DFT results

| compound | symmetry | case | functional | calculated widest gap near the Fermi level [eV] | calculated gap between filled and empty levels [eV] | measured |
|---|---|---|---|---|---|---|
| ZnTe | P6422 | Rh substituting for Zn, 1 in 12 | r²SCAN | 0.305 | 0.305 | undoped ZnTe (F-43m): band gap = 2.26 eV (bulk) |
| 4H-silicon carbide | P6_3mc, No. 186 | point defect Sn_C (site 2 of 2), substitution level 1/36 | LDA | 0.925 | 0.925 | undoped SiC (4H, P63mc): band gap = 3.2 eV (scanning tunnelling spectroscopy) |